Benchmark for Yb7Au3 (P63mc)

Lattice constant a. Calculations give 10.13 Å with r2SCAN. Measurements give 10.372 Å (diffraction).

Lattice constant c. Calculations give 6.39 Å with r2SCAN. In the lab it is 6.514 Å (diffraction).

Volume. Calculations give 28.43 Å³/atom with r2SCAN and 29.28 Å³/atom with PBE. Measurements give 30.34 Å³/atom (diffraction).